{"compound": "CuAg₅As₂S₈", "space_group": "C2, monoclinic", "system": "at 0.5 GPa", "method": "HSE", "a [Å]": 8.081, "b-axis lattice constant [Å]": 10.73, "length of lattice vector c [Å]": 8.094, "ρ [g/cm^3]": 4.776, "avg. NN distance rNN [Å]": 2.306, "shortest As nearest-neighbour distance [Å]": 2.168}
{"compound": "tiemannite (HgSe)", "measured": "volume 28.15 Å³/atom (diffraction)", "method": "MACE-MPA-0+D3(BJ) (machine-learned potential)", "atomic volume [A^3/atom]": 29.7}
{"compound": "CoNi₃SiGe", "space_group": "P-6m2, hexagonal", "method": "HSE", "calculated bandgap [eV]": 0.00}
{"compound": "LiLuNiSi", "space_group": "F-43m, cubic", "method": "GGA-PBEsol", "E_f [eV/atom]": -0.60}
{"compound": "Zr₃TiV₂Ge₄", "space_group": "Amm2, orthorhombic", "method": "PET-MAD-S 1.6 (machine-learned potential)", "remark": "without LO-TO splitting", "highest optical phonon frequency at Γ [cm^-1]": 293}
{"compound": "TiSSe", "system": "2D sheet, +2% uniaxial strain in its plane, at right angles to a shortest lattice vector", "method": "GFN1-xTB (tight binding)", "E_strained − E_unstrained [meV per atom]": 1.590, "σ2D (uniaxial, tensile positive) [N/m]": 0.790}
{"compound": "HfSc3Zn8", "space_group": "P3m1", "method": "GGA-PBEsol", "DOS near EF (about ±0.4 eV) [states/eV per atom]": 0.854}
{"compound": "Ni₂SSe₂", "space_group": "R-3m, rhombohedral", "method": "rev-vdW-DF2", "E_f [eV/atom]": -0.29}
{"compound": "Co₂Ni₂Cu₃", "space_group": "Imm2, orthorhombic", "system": "at 8 GPa", "method": "GGA-PBEsol", "total magnetic moment per atom [μB/atom]": 0.59}
{"compound": "ordered Sn₀.₆Si₀.₁Ge₀.₃", "space_group": "Imm2, orthorhombic", "method": "GGA-PBEsol", "atomic volume [A^3/atom]": 29.5}
{"compound": "HgPb3S3Se", "space_group": "Pmmm", "method": "GGA-PBEsol", "atomic volume [A^3/atom]": 25.1}
{"compound": "Mg₃LiHg₂", "space_group": "P4/mmm, tetragonal", "method": "LDA", "DOS near EF (about ±0.2 eV) [states/eV per atom]": 0.273}
{"compound": "Sn₂SiGeO₈", "space_group": "I-4m2, tetragonal", "method": "LDA", "calculated bandgap [eV]": 1.67}
{"compound": "BaPd₂AsSb", "space_group": "I4/mmm, tetragonal", "method": "PET-OMAD-S (machine-learned potential)", "G_VRH [GPa]": 33.81, "isotropic Young's modulus in the Voigt–Reuss–Hill (VRH) scheme [GPa]": 89.16, "elastic stiffness constant C11 [GPa]": 126.0, "elastic stiffness constant C12 [GPa]": 52.49, "elastic stiffness constant C13 [GPa]": 63.54, "elastic stiffness constant C33 [GPa]": 126.8}
{"compound": "Ni₅AgSe", "space_group": "P4/mmm, tetragonal", "system": "on the lattice of Pd5AgSe", "method": "GGA-PBEsol", "DOS near EF (about ±0.2 eV) [states/eV per atom]": 1.649}
{"compound": "Pt₂FeCo", "space_group": "Imm2, orthorhombic", "method": "HSE", "total magnetic moment per atom [μB/atom]": 1.58}
{"compound": "Sc₂Ag₂Cu₂MgIn", "space_group": "P-4m2, tetragonal", "method": "PET-MAD-S 1.6 (machine-learned potential)", "bulk modulus B0 [GPa]": 85}
{"compound": "TiMo₅Ge₂", "space_group": "P-4m2, tetragonal", "system": "at 8 GPa", "method": "GGA-PBEsol", "DOS near EF (about ±0.2 eV) [states/eV per atom]": 0.445}
{"compound": "Hf₂TaV₃C₄", "space_group": "P-3m1, trigonal", "method": "r²SCAN", "DOS near EF (about ±0.2 eV) [states/eV per atom]": 0.425, "spin polarisation in the vicinity of the Fermi level [%]": 28.93, "maximum atom-resolved spin moment [μB]": 1.079}
{"compound": "tetrataenite (NiFe)", "system": "+3.38% shear strain between [100] and [001]", "measured": "unstrained Fe0.5Ni0.5 (alloy, Fm-3m): ordered moment 2.6 μB (for Fe, neutron diffraction and magnetometry)", "method": "HSE", "DOS near EF (about ±0.2 eV) [states/eV per atom]": 0.370, "spin polarisation in the vicinity of the Fermi level [%]": -49.05, "maximum atom-resolved spin moment [μB]": 3.038}
{"compound": "Fe₃GeO₄", "space_group": "I-42m, tetragonal", "system": "at 6 GPa", "method": "r²SCAN", "remark": "not the ground state", "DOS near EF (about ±0.2 eV) [states/eV per atom]": 0.345, "spin polarisation in the vicinity of the Fermi level [%]": -100, "maximum atom-resolved spin moment [μB]": 3.580}
{"compound": "TaMnCo₂", "space_group": "P4/mmm, tetragonal", "system": "spins 120° spiral", "method": "GGA-PBEsol", "remark": "doubtful", "maximum atom-resolved spin moment [μB]": 1.616, "ΔE vs. the calculation with initially parallel spins [meV per Mn atom]": 50.80}
{"compound": "Y2MnS4", "space_group": "Fd-3m", "system": "+3% uniaxial strain along [001]", "method": "mBEEF", "harmonic average of the effective mass of holes over crystal directions [m_0]": 0.601, "maximum atom-resolved spin moment [μB]": 4.492, "E_strained − E_unstrained [meV per atom]": 4.672, "uniaxial stress σ (positive in tension) [GPa]": 2.028}
{"compound": "Al₃BP₄", "space_group": "R3m, rhombohedral", "method": "GGA-PBEsol", "atomic volume [A^3/atom]": 18.2}
{"compound": "Hf₃Rh₅", "space_group": "Pbam, orthorhombic", "method": "r²SCAN", "θD from the mean sound velocity [K]": 303.5}
{"compound": "Ca₄LiSn₂", "space_group": "R-3m, rhombohedral", "method": "PET-OMat-S (machine-learned potential)", "min. optical phonon freq. at Γ (imag. as negative) [cm^-1]": 67.06}
{"compound": "AlGaSSe₂", "space_group": "Cm, monoclinic", "system": "Cm order with 57% unlike pairs", "method": "GGA-PBEsol", "calculated bandgap [eV]": 1.42}
{"compound": "NiCoGe", "space_group": "I4mm, tetragonal", "method": "HSE", "remark": "doubtful: it relaxed to a cell whose proportions differ from the given one's by over 8%", "DOS near EF (about ±0.2 eV) [states/eV per atom]": 0.332, "spin polarisation in the vicinity of the Fermi level [%]": -25.88, "maximum atom-resolved spin moment [μB]": 1.926}
{"compound": "LiTaS₃", "space_group": "Pnma, orthorhombic", "system": "+3% biaxial strain in the (010) plane, other dimensions held", "method": "GGA-PBEsol", "harmonic average of the effective mass of holes over crystal directions [m_0]": 0.835, "E_strained − E_unstrained [meV per atom]": 14.54, "mean in-plane stress σ∥ (positive = tensile) [GPa]": 4.130}
{"compound": "NbNiSi", "space_group": "Imm2", "method": "SevenNet-0 (machine-learned potential)", "min. optical phonon freq. at Γ (imag. as negative) [cm^-1]": 99.47}
{"compound": "VMo₃", "space_group": "Fm-3m, cubic", "system": "at 5 GPa", "method": "HSE", "bulk modulus B0 [GPa]": 293}
{"compound": "In", "space_group": "R-3m, rhombohedral", "measured": "In (I4/mmm): volume 26.14 Å³/atom (diffraction)", "method": "HSE", "atomic volume [A^3/atom]": 26.9}